{"compound": "TaCoCuAl", "space_group": "F-43m", "method": "DFT (PBEsol)", "formation energy from the elements [eV/atom]": -0.30}
{"compound": "MgCd3O4", "space_group": "No. 65", "system": "neutral H(i) center, 32-atom host supercell, chemical potentials taken from the elemental phases", "method": "PET-OMat-S (machine-learned potential)", "ΔEf [eV]": 0.66}
{"compound": "AgAl", "space_group": "No. 166", "system": "Cd(Al) center (next to 3 Ag and 9 Al), substituted fraction x = 1/16", "method": "hybrid DFT (HSE06)", "energy of substitution [eV]": 0.55}
{"compound": "RuGa2", "space_group": "No. 70", "system": "(0 0 1) surface, 8.7 Å thin film", "method": "DFT (PBEsol)", "surface formation energy [J m⁻²]": 1.90}
{"compound": "Cd2Zn3S2Se3", "space_group": "No. 8", "method": "DD-r2SCANH", "calculated max. energy gap near EF [eV]": 2.031, "calculated energy gap between occupied and unoccupied states [eV]": 2.031}
{"compound": "CoIn2", "space_group": "Fddd", "system": "(010) surface, 9.4 Å film", "method": "DFT (PBEsol)", "calculated E_gap [eV]": 0.00}
{"compound": "Cs2TlVSe4", "space_group": "I-42m", "system": "(001) surface, 11.5 Å film", "method": "optPBE-vdW", "remark": "doubtful: it includes the strain energy of another functional's geometry", "surface formation energy [J m⁻²]": 0.28}
{"compound": "SrPdNiAl5", "space_group": "No. 44", "system": "(0 1 0) surface, 10.8 Å thin film", "method": "optPBE-vdW", "remark": "doubtful: it includes the strain energy of another functional's geometry", "surface formation energy [J m⁻²]": 1.33}
{"compound": "Ni2Si", "space_group": "No. 189", "system": "(10-10) surface, 22.1 Å thin film", "method": "DFT (PBEsol)", "workfunction [eV]": 5.05, "observed": "Ni2Si (Pnma): work function = 4.94 eV"}
{"compound": "Ca2LaIr", "space_group": "No. 62", "system": "(0 1 0) surface, 4.8 Å thin film", "method": "DFT (PBEsol)", "surface formation energy [J m⁻²]": 0.62}
{"compound": "Hf2Nb2Ti3C7", "space_group": "No. 166", "system": "B(C) center (next to 3 Hf and 3 Nb), doped with 4.76% boron", "method": "r2SCAN+SOC", "DOS within ~0.4 eV of EF [states/eV per atom]": 0.206}
{"compound": "Nb6AlGa", "space_group": "No. 200", "method": "DFT (PBEsol)", "DOS within ~0.4 eV of EF [states/eV per atom]": 1.243}
{"compound": "Zr2N2O", "space_group": "No. 139", "system": "(1 0 0) surface, 6.0 Å thin film", "method": "DFT (PBEsol)", "conduction band minimum below the vacuum level [eV]": 2.40}
{"compound": "Li2InGaS4", "space_group": "No. 82", "method": "DFT (r2SCAN)", "Hill shear modulus [GPa]": 20.37, "Young's modulus E in the Hill approximation [GPa]": 52.97, "stiffness matrix element C11 [GPa]": 59.44, "stiffness matrix element C12 [GPa]": 30.64, "stiffness matrix element C13 [GPa]": 39.05, "stiffness matrix element C33 [GPa]": 63.37}
{"compound": "Ni3GeSe4", "space_group": "No. 121", "system": "(1 0 0) surface, 5.4 Å thin film", "method": "MACE-MPA-0 (machine-learned potential)", "surface formation energy [J m⁻²]": 0.47}
{"compound": "V5Au", "space_group": "Cmmm", "system": "(100) surface, 4.4 Å film", "method": "mBEEF", "remark": "doubtful: it includes the strain energy of another functional's geometry", "surface formation energy [J m⁻²]": 2.35}
{"compound": "Sc3PtGa5", "space_group": "No. 189", "system": "(10-10) surface, 17.2 Å thin film", "method": "HSEsol", "remark": "doubtful: it includes the strain energy of another functional's geometry", "surface formation energy [J m⁻²]": 1.78}
{"compound": "TiNb7", "space_group": "I4/mmm", "system": "Zr substituting for Nb (site 1 of 3), 1 in 28", "method": "hybrid DFT (HSE06)", "energy of substitution [eV]": 0.50}
{"compound": "LaOBr", "system": "slab cut parallel to the (101) plane, approximately 14 Å thick, with Y on the outermost La sites", "method": "DFT (PBEsol)", "average distance from each atom to its closest neighbor [Å]": 2.564, "thickness t measured between outermost atomic centres [Å]": 12.85, "nearest-neighbour distance from a substitution site to the rest of the slab [Å]": 2.045}
{"compound": "Bi2OS2", "space_group": "No. 129", "system": "Sb(Bi) center (4-fold site), doped with 25% antimony", "method": "PBEsol+D3", "remark": "doubtful", "calculated max. energy gap near EF [eV]": 0.627, "calculated energy gap between occupied and unoccupied states [eV]": 0.627, "observed": "Bi2OS2 (P4/nmm): optical gap = 0.99 eV (from a Tauc plot that assumes a direct transition, at an unstated temperature, by diffuse reflectance, on a powder)"}
{"compound": "Ni2Cu", "space_group": "No. 15", "system": "(0 0 1) surface, 6.1 Å thin film", "method": "r2SCAN+rVV10", "workfunction [eV]": 4.96}
{"compound": "HfSb2", "space_group": "P4/nmm", "method": "HSE12s", "DOS within ~0.4 eV of EF [states/eV per atom]": 0.280}
{"compound": "InAl2As3", "space_group": "No. 1", "system": "P(As) center (site 6 of 6), substituted fraction x = 1/12", "method": "WC", "remark": "doubtful: it includes the strain energy of another functional's geometry", "energy of substitution [eV]": -0.18}
{"compound": "SrIrCuZn", "space_group": "No. 160", "system": "(11-20) surface, 10.7 Å thin film", "method": "mBEEF", "remark": "doubtful: it includes the strain energy of another functional's geometry", "surface formation energy [J m⁻²]": 1.05}
{"compound": "NbTi2Si2C5", "space_group": "P3m1", "system": "Sb substituting for Si (site 1 of 2), 1 in 8", "method": "WC", "remark": "doubtful: it includes the strain energy of another functional's geometry", "energy of substitution [eV]": 2.93}
{"compound": "V3Mo5N8", "space_group": "P2/m", "system": "neutral V-on-Mo antisite (site 1 of 4), 32-atom cell, from the pure elements", "method": "BLYP", "remark": "doubtful: it includes the strain energy of another functional's geometry", "ΔEf [eV]": -1.77}
{"compound": "Janus SnSSe", "space_group": "No. 156", "method": "rev-vdW-DF2", "orientationally averaged effective hole mass (harmonic average) [m_0]": 0.786}
{"compound": "HfTi4N5", "space_group": "I4/mmm", "system": "Ta substituting for Hf, 1 in 5", "method": "DFT (r2SCAN)", "DOS within ~0.4 eV of EF [states/eV per atom]": 0.411}
{"compound": "Ba4GaO", "space_group": "No. 31", "system": "neutral v(O) center, 24-atom host supercell, chemical potentials taken from the elemental phases", "method": "DFT (PBEsol)", "ΔEf [eV]": 5.15}
{"compound": "CaCuSb", "space_group": "No. 194", "system": "Bi(Ca) center, substituted fraction x = 1/8", "method": "DFT (r2SCAN)", "energy of substitution [eV]": 3.63}
{"compound": "NbIrB3", "space_group": "Cmcm", "system": "(001) surface, 7.9 Å film", "method": "DFT (PBEsol)", "workfunction [eV]": 5.18}
{"compound": "La2Ni3AgSi4", "space_group": "No. 115", "system": "neutral v(Ni) center (4-fold site), 30-atom host supercell, chemical potentials taken from the elemental phases", "method": "hybrid DFT (HSE06)", "remark": "doubtful: it includes the strain energy of another functional's geometry", "ΔEf [eV]": 1.23}